Computed values

r²SCAN+rVV10 predicts that a 2D slab of Hf$_4$P$_2$SeS$_3$Cl$_2$ (remark: doubtful) has an ionization potential of 5.5 eV.
r²SCAN predicts that InGaS3 (Cc) (remark: doubtful) has a hole effective mass m$_h$* harmonically averaged over directions of 0.886 m_0.
r²SCAN predicts that spinel MgCr$_2$O$_4$ (remark: not the ground state) has a computed widest gap in the density of states around E$_F$ of 2.139 eV and a computed energy gap between occupied and unoccupied states of 2.139 eV. In experiments on MgCr2O4 (Fd-3m), the band gap is 3.1 eV (nanostructure).
PET-MAD-S 1.6 (machine-learned potential) gives hexagonal TiTaAlC (P6$_3$mc) a cell volume per atom of 14 Å³/atom.
GGA-PBE predicts that CeHfN2 (P4/mmm) has a N(E) within ~0.2 eV of E$_F$ of 0.691 states/eV per atom and an average electron speed at the Fermi level of 4.113 10⁵ m/s.
GGA-PBE gives the (111) surface of HfIr3 (Pm-3m) (6.8 Å film) a workfunction of 5.0 eV.
PW91 gives the (11-20) surface of BaCaF4 (R-3m) (8.3 Å film) (remark: doubtful: it includes the strain energy of another functional's geometry) a specific surface energy of 0.3 J/m2.
LDA (VWN) gives a (111)-oriented film of LuGa$_3$ (thickness of about 10 Å, with substitution of the outermost Ga by Tl) a computed band gap E$_g$ of 0.0 eV.
r²SCAN predicts that neutral Ge$_{\mathrm{Hf}}$ in monoclinic HfGeO$_4$ (C2/c) (supercell size: 24 atoms, reference: pure elements) (remark: doubtful) has a defect formation enthalpy ΔH$_f$ of 8.8 eV.
GGA-PBEsol gives the (110) rutile TiO$_2$ surface (film thickness 6.5 Å) an ionization potential of 7.5 eV. When it is measured, the ionisation energy is 8 eV ((110) face).
GGA-PBE predicts that orthorhombic Li$_3$Au$_2$F$_5$ (Immm) (remark: doubtful: it includes the strain energy of another functional's geometry) has a formation energy from the elements of -2.1 eV/atom.
LDA predicts that Cl$_{\mathrm{O}}$ (site 1 of 8) in monoclinic ordered Hf$_{0.5}$Zr$_{0.25}$Ti$_{0.25}$O$_2$ (Pm) (site fraction 1/16) has a total spin magnetic moment of the cell of 1 Bohr magnetons and a maximum local spin moment of 0.107 Bohr magnetons.